First-principles data

With r²SCAN, we obtain for ScBiS3 (space group #2) a formation energy of -1.3 eV/atom.
With vdW-DF-C09, we obtain for Mg2ScPd3 (space group #123) a formation energy of -0.8 eV/atom.
With HSE, we obtain for SrAuP (space group I-4m2) a K0 of 70 GPa.
With GGA-PBEsol, we obtain for Mn2Ti3AlS8 (space group #166) a formation energy of -1.1 eV/atom.
Calculations on OsCuO3 (space group #148) with GGA-PBEsol yield a formation energy of -0.7 eV/atom.
Calculations on BiAt3 (space group #148) with PET-MAD-S 1.6+D3(BJ) (machine-learned potential) (remark: without LO-TO splitting) yield a highest-frequency Γ mode without LO–TO splitting of 103 cm-1.
With GGA-PBEsol, we obtain for Ca5MnSe6 (space group #12) a cell volume per atom of 24 Å³ per atom.
With r2SCAN0, we obtain for Pb2Sn2S3Te (space group #8) (remark: doubtful) a calculated band gap of 0.8 eV.
With GGA-PBEsol, we obtain for Pt10NiPd (space group #8) a magnetization M of 0.2 μ_B/atom.
With rev-vdW-DF2, we obtain for Nb3Si5C6Ge2 (space group P3m1) a formation energy of 0.1 eV/atom.
Calculations on CaHgGe (space group P4/nmm) with r²SCAN yield a cell volume per atom of 24 Å³ per atom.
Calculations on VPt2S6 (space group #164) (under 4 GPa) with rev-vdW-DF2+SOC yield a N(E) within ~0.2 eV of EF of 0.297 states/eV per atom, a largest local magnetic moment (spin contribution) of 1.237 μ_B and a maximum absolute local orbital moment of 0.027 μ_B.
Calculations on Na2Bi2O2SSe (space group Cmm2) (Cmm2 order) with SCAN+rVV10 (remark: doubtful: it includes the strain energy of another functional's geometry) yield a formation energy of -1.0 eV/atom.
Calculations on CaH2S2 (space group #164) with vdW-DF yield a cell volume per atom of 21 Å³ per atom.
With GGA-PBEsol, we obtain for AgCuAl2S4 (space group #121) (biaxially strained by +1% in the (001) plane) a cell volume per atom of 19 Å³ per atom.
Calculations on LaAuO2 (space group #58) with HSE yield a crystallographic density Dx of 8.922 g/cm3, a ⟨dNN⟩ of 2.115 Å, a lattice parameter a of 5.573 Å, a cell length b of 6.450 Å, a length of lattice vector c of 3.809 Å and a mean radius of the first coordination shell around the oxygen site of 2.000 Å.
With HSE06+D3, we obtain for C4H6Cl10Sn4 (space group P-1) a calculated direct band gap of 4.114 eV.
Calculations on Mn5P3 (space group #140) with GGA-PBEsol yield a lowest zone-centre optic mode frequency (negative when imaginary) of 25.53 cm-1.
In experiments on CdS (P63mc), the band gap is 2.58 eV (at 1.3 K). With HSE, we obtain for CdS (space group #156) a calculated band gap of 2.2 eV.
With LDA+U, we obtain for TlCrF6 (space group #148) (biaxially strained by +1.5% in the (0001) plane) a magnetization M of 0.4 μ_B/atom.
Calculations on Ca2GeS4 (space group P21/m) (+1.2% uniaxial strain along [001]) with HSE yield a calculated direct band gap of 3.398 eV, a total energy per atom referenced to zero strain of 0.814 meV/atom and a uniaxial stress (tension positive) of 0.818 GPa.
With r²SCAN, we obtain for Al2TaNbO8 (space group #8) (biaxially strained by -3% in the (100) plane) a total energy per atom referenced to zero strain of 25.30 meV/atom and an average in-plane stress (tensile positive) of -11.45 GPa.
Calculations on RaMgSbH (space group #156) with SCAN+rVV10 yield a hole effective mass (harmonic mean over directions) of 0.467 m0.
With GGA-PBEsol, we obtain for HgCdSTe (space group R3m) (-2% biaxial strain in the (0001) plane) a lowest zone-centre optic mode frequency (negative when imaginary) of 23.05 cm-1.
With GGA-PBEsol, we obtain for La2Pt2Ag (space group #65) a crystallographic density Dx of 10.76 g/cm3, a ⟨dNN⟩ of 2.819 Å, a lattice parameter a of 4.236 Å, a cell length b of 14.67 Å, a length of lattice vector c of 3.853 Å and a mean distance d_avg of the 9 nearest atoms from the Pt site of 2.967 Å.
With HSE, we obtain for In2GaSb3 (space group #12) (C2/m-type ordering) a N(E) within ~0.4 eV of EF of 0.506 states/eV per atom.
With optB88-vdW, we obtain for Ag2InGa4 (space group C2/m) (remark: doubtful: it includes the strain energy of another functional's geometry) a formation energy of 0.1 eV/atom.
With rev-vdW-DF2, we obtain for GaB3N4 (space group #44) (under 8 GPa) a cell volume per atom of 9 Å³ per atom.
With HSE06+D3(BJ), we obtain for Sr2TeCl2 (space group #164) a formation energy of -2.5 eV/atom.
Calculations on La3RuGa (space group #69) with GGA-PBEsol yield a cell volume per atom of 25 Å³ per atom.
With LAK, we obtain for PbSiGe2 (space group #25) (biaxially strained by +0.75% in the (001) plane) a calculated band gap of 0.0 eV.
Calculations on CsPo (space group #55) (biaxially strained by +2% in the (001) plane) with optB88-vdW yield a me* of 0.68 m0.